{"compound": "V₃Ni₃Sb₄", "space_group": "I4̄", "method": "PBE", "formation enthalpy [eV per atom]": 0.0}
{"compound": "MgSnS2", "space_group": "P4/nmm", "system": "at 4 GPa", "method": "r2SCAN+rVV10", "lattice parameter along the a axis [Å]": 4.829, "c [Å]": 7.594, "ρ [g/cm^3]": 3.885, "mean nearest-neighbour distance [Å]": 2.559, "minimum first-shell distance around Mg [Å]": 2.442, "longest Mg bond length in the first coordination shell [Å]": 2.442}
{"compound": "Hf2GeSn", "space_group": "R3m", "method": "PBEsol", "lowest zone-center optical phonon frequency (negative if imaginary) [cm⁻¹]": 95.71}
{"compound": "HfN (hafnium mononitride)", "space_group": "P6₃mc", "method": "PBEsol", "volume per atom [A^3/atom]": 14, "measured": "HfN (Fm-3m): volume = 11.53 Å³/atom (diffraction)"}